How well do first-principles methods describe Y2Rh3Ge (R-3m)?

Lattice constant c
- calculated, DFT-r2SCAN: 11.82 Å
- lab: 11.82 Å (X-ray diffraction)

Lattice constant a
- calculated, DFT-r2SCAN: 5.571 Å
- lab: 5.552 Å (X-ray diffraction)